{"compound": "KMgCuS2", "space_group": "P2/c", "system": "at 1.5 GPa", "method": "r2SCAN", "remark": "without LO-TO splitting", "maximum zone-center phonon frequency (no LO-TO splitting) [cm^-1]": 422}
{"compound": "Hf2Zr2O", "space_group": "P-3m1", "method": "HSE12s", "remark": "without LO-TO splitting", "maximum zone-center phonon frequency (no LO-TO splitting) [cm^-1]": 433}
{"compound": "Ag2MnSiS3Se", "space_group": "Cm", "method": "r2SCAN", "remark": "without LO-TO splitting", "maximum zone-center phonon frequency (no LO-TO splitting) [cm^-1]": 490}
{"compound": "VPd2Au", "space_group": "P4/mmm", "system": "under uniaxial strain of +1.5% in the [100] direction", "method": "SevenNet-0 (machine-learned potential)", "remark": "without LO-TO splitting", "maximum zone-center phonon frequency (no LO-TO splitting) [cm^-1]": 229}
{"compound": "AlB2N3", "space_group": "P-4m2", "system": "at 1.5 GPa", "method": "PBEsol", "remark": "without LO-TO splitting", "maximum zone-center phonon frequency (no LO-TO splitting) [cm^-1]": 1156}
{"compound": "TiCo3B", "space_group": "Pm-3m", "system": "same cell size and shape as ZrCo3B", "method": "PBEsol", "remark": "without LO-TO splitting", "maximum zone-center phonon frequency (no LO-TO splitting) [cm^-1]": 681}
{"compound": "Rb2YScSe4", "space_group": "P2/m", "method": "PBEsol", "remark": "without LO-TO splitting", "maximum zone-center phonon frequency (no LO-TO splitting) [cm^-1]": 243}
{"compound": "Be4CdSSe4", "space_group": "Imm2", "method": "PET-OMAD-S (machine-learned potential)", "remark": "without LO-TO splitting", "maximum zone-center phonon frequency (no LO-TO splitting) [cm^-1]": 554}
{"compound": "CsBa2TaO5", "space_group": "Immm", "method": "PBEsol", "remark": "without LO-TO splitting", "maximum zone-center phonon frequency (no LO-TO splitting) [cm^-1]": 668}
{"compound": "Ba2MnO3", "space_group": "Immm", "method": "HSEsol", "remark": "without LO-TO splitting", "maximum zone-center phonon frequency (no LO-TO splitting) [cm^-1]": 514}
{"compound": "NaRa2O6Br", "space_group": "Fm-3m", "system": "same cell size and shape as NaRa2O6I", "method": "r2SCAN+D3(BJ)", "remark": "without LO-TO splitting", "maximum zone-center phonon frequency (no LO-TO splitting) [cm^-1]": 610}
{"compound": "zinc-blende ZnSe", "system": "+2.25% axial strain along [110] at fixed cross-section", "experiment": "unstrained ZnSe (zinc blende, F-43m): highest zone-centre phonon = 205 cm⁻¹ (powder, 300 K, Raman scattering)", "method": "PBEsol", "remark": "without LO-TO splitting", "maximum zone-center phonon frequency (no LO-TO splitting) [cm^-1]": 204}
{"compound": "Cd5HgSSe5", "space_group": "R3", "method": "PET-MAD-S 1.6 (machine-learned potential)", "remark": "without LO-TO splitting", "maximum zone-center phonon frequency (no LO-TO splitting) [cm^-1]": 256}
{"compound": "Cs3TeO4H", "space_group": "P-43m", "method": "MACE-MPA-0 (machine-learned potential)", "remark": "without LO-TO splitting", "maximum zone-center phonon frequency (no LO-TO splitting) [cm^-1]": 711}
{"compound": "CdHgZn2O4", "space_group": "R3m", "method": "SevenNet-0 (machine-learned potential)", "remark": "without LO-TO splitting", "maximum zone-center phonon frequency (no LO-TO splitting) [cm^-1]": 513}
{"compound": "AgRhF4", "space_group": "Cmmm", "method": "rVV10", "remark": "without LO-TO splitting", "maximum zone-center phonon frequency (no LO-TO splitting) [cm^-1]": 491}
{"compound": "InP", "space_group": "P42/mnm", "experiment": "InP (zincblende, F-43m): highest zone-centre phonon = 308.2 cm⁻¹ (4.2 K, quoted from earlier work)", "method": "PET-OMAD-S (machine-learned potential)", "remark": "without LO-TO splitting", "maximum zone-center phonon frequency (no LO-TO splitting) [cm^-1]": 338}
{"compound": "Ba2H3Br", "space_group": "P-3m1", "method": "r2SCAN", "remark": "without LO-TO splitting", "maximum zone-center phonon frequency (no LO-TO splitting) [cm^-1]": 901}
{"compound": "CaMgBiCl", "space_group": "R-3m", "method": "PET-OMAD-S+D3(BJ) (machine-learned potential)", "remark": "without LO-TO splitting", "maximum zone-center phonon frequency (no LO-TO splitting) [cm^-1]": 258}
{"compound": "VS2", "space_group": "R-3m", "experiment": "VS2 (P-3m1): highest zone-centre phonon = 390 cm⁻¹ (powder, 5 K, far-infrared absorption in a CsI pellet)", "method": "r2SCAN+rVV10", "remark": "not the ground state; doubtful; without LO-TO splitting", "maximum zone-center phonon frequency (no LO-TO splitting) [cm^-1]": 447}
{"compound": "InGaS3", "space_group": "Cmc2_1", "system": "+1.5% biaxial strain parallel to (010)", "method": "rVV10", "remark": "without LO-TO splitting", "maximum zone-center phonon frequency (no LO-TO splitting) [cm^-1]": 349}
{"compound": "CaAg2La", "space_group": "Fm-3m", "method": "PBEsol", "remark": "without LO-TO splitting", "maximum zone-center phonon frequency (no LO-TO splitting) [cm^-1]": 168}
{"compound": "Pd4Au", "space_group": "Immm", "method": "PBEsol", "remark": "without LO-TO splitting", "maximum zone-center phonon frequency (no LO-TO splitting) [cm^-1]": 207}
{"compound": "Ag5AuCu2", "space_group": "I4/mmm", "method": "MACE-MPA-0 (machine-learned potential)", "remark": "without LO-TO splitting", "maximum zone-center phonon frequency (no LO-TO splitting) [cm^-1]": 186}
{"compound": "Sn2AsS", "space_group": "R-3m", "system": "under uniaxial strain of -3.6% in the [11-20] direction", "method": "PET-OMat-S (machine-learned potential)", "remark": "without LO-TO splitting", "maximum zone-center phonon frequency (no LO-TO splitting) [cm^-1]": 158}
{"compound": "RuPtO4", "space_group": "Cmmm", "system": "biaxially strained by +2.4% in the (001) plane, cell otherwise fixed", "method": "HISS", "remark": "doubtful: the run may have ended in a false, metastable or unconverged electronic or spin state; without LO-TO splitting", "maximum zone-center phonon frequency (no LO-TO splitting) [cm^-1]": 768}
{"compound": "Ca2SnO4", "space_group": "Pbam", "system": "+3% biaxial strain parallel to (001)", "method": "PET-MAD-S 1.6 (machine-learned potential)", "remark": "without LO-TO splitting", "maximum zone-center phonon frequency (no LO-TO splitting) [cm^-1]": 579}
{"compound": "Sc2CuIn", "space_group": "P4/mmm", "method": "PET-MAD-S 1.6 (machine-learned potential)", "remark": "without LO-TO splitting", "maximum zone-center phonon frequency (no LO-TO splitting) [cm^-1]": 234}
{"compound": "Zr4CdGa", "space_group": "I422", "system": "+2% uniaxial strain along [110], other dimensions held", "method": "r2SCAN", "remark": "without LO-TO splitting", "maximum zone-center phonon frequency (no LO-TO splitting) [cm^-1]": 242}
{"compound": "6H-SiC", "space_group": "P63mc", "experiment": "SiC (3-layer polytype, F-43m): highest zone-centre phonon = 795 cm⁻¹ (Raman)", "method": "LDA", "remark": "without LO-TO splitting", "maximum zone-center phonon frequency (no LO-TO splitting) [cm^-1]": 957}
{"compound": "BaB2ZrS3O3", "space_group": "P1", "method": "r2SCAN", "remark": "without LO-TO splitting", "maximum zone-center phonon frequency (no LO-TO splitting) [cm^-1]": 1242}
{"compound": "ordered In0.5Al0.5P0.5As0.5", "space_group": "Pmm2", "system": "under uniaxial strain of -0.75% in the [001] direction", "method": "GFN1-xTB (tight binding)", "remark": "without LO-TO splitting", "maximum zone-center phonon frequency (no LO-TO splitting) [cm^-1]": 397}